{"compound": "WSiO₄", "space_group": "I4₁md", "method": "RPA@r2SCAN", "formation energy per atom [eV per atom]": -2.25}
{"compound": "Cu5Pt5InPb", "space_group": "Pmm2", "system": "2 + 2 superlattice", "method": "DFT-PBEsol", "formation energy per atom [eV per atom]": -0.07}
{"compound": "ScCu₂ intermetallic", "space_group": "Imma", "method": "hybrid DFT (HSE06)", "formation energy per atom [eV per atom]": -0.21}
{"compound": "HfPtCo₂Ni₂ intermetallic", "space_group": "P-4m2", "system": "(4+4) SL", "method": "SevenNet-0 (machine-learned potential)", "formation energy per atom [eV per atom]": -0.48}
{"compound": "zinc metasilicate (ZnSiO₃)", "space_group": "R3c", "lab value": "ZnSiO3 (orthorhombic, Pbca): formation enthalpy = -1232 kJ/mol", "method": "LAK", "formation energy per atom [eV per atom]": -2.28}
{"compound": "chalcopyrite MgSnSb₂", "method": "SevenNet-0 (machine-learned potential)", "formation energy per atom [eV per atom]": -0.15}
{"compound": "ruthenium oxide (RuO₂)", "space_group": "Pa-3", "lab value": "RuO2 (P42/mnm): formation enthalpy = -305.1 kJ/mol (298 K, Kubaschewski thermochemical tables)", "method": "optB88-vdW", "remark": "doubtful: it includes the strain energy of another functional's geometry", "formation energy per atom [eV per atom]": -1.33}
{"compound": "yttrium indium nitride (YInN)", "space_group": "P3m1", "system": "(4+4) SL", "method": "DFT-PBEsol", "formation energy per atom [eV per atom]": -0.58}